First-principles data

orthorhombic Al3Zr2 in No. 43 | BEEF-vdW | D(E) averaged from about 0.4 eV below to about 0.4 eV above EF: 0.597 states/eV per atom
tetragonal Bi2CoY in No. 129 | GGA-PBEsol | mean atomic volume: 23.1 Å3/atom
Co in Fm-3m | GGA-PBEsol (remark: doubtful) | theoretical density: 9.416 g/cc; vs expt.: density 8.8 g/cm³ (fcc, 298 K)
rhombohedral InAgSTe in No. 160 | r2SCAN meta-GGA | formation energy from the elements: -0.32 eV/atom
tetragonal SnHgSr2 in No. 123 | MS-PBEl (remark: doubtful: it includes the strain energy of another functional's geometry) | formation energy from the elements: -0.64 eV/atom
orthorhombic Ge2AsP in No. 39, m/n superlattice, m = 4, n = 4 | SOGGA | D(E) averaged from about 0.4 eV below to about 0.4 eV above EF: 0.254 states/eV per atom
cubic AgYMg2 in No. 216 | PET-OMAD-S (machine-learned potential) | formation energy from the elements: -0.20 eV/atom
orthorhombic GaScYLaC in No. 47, m/n superlattice, m = 3, n = 3 | r2SCAN meta-GGA | mean atomic volume: 22.9 Å3/atom
trigonal Sr3Pb3N2Bi2 in No. 164, m/n superlattice, m = 2, n = 2 | GGA-PBEsol | mean atomic volume: 27.0 Å3/atom
hexagonal Ti2ON in No. 189, m/n superlattice, m = 1, n = 1 | AM05 | D(E) averaged from about 0.4 eV below to about 0.4 eV above EF: 0.548 states/eV per atom
tetragonal RhCoZr4 in No. 123, m/n superlattice, m = 1, n = 1 | MACE-MPA-0 (machine-learned potential) | arithmetic mean of the Voigt and Reuss shear moduli: 45.53 GPa | E_Hill: 123.6 GPa | Poisson's ratio from the Hill-averaged bulk and shear moduli: 0.358 | polycrystalline P-wave velocity: 5.185 km/s | polycrystalline shear wave velocity: 2.441 km/s | Debye temperature from elastic constants: 306.1 K
MnP-type palladium monogermanide | r2SCAN meta-GGA | mean atomic volume: 16.1 Å3/atom; vs expt.: volume 15.75 Å³/atom (diffraction)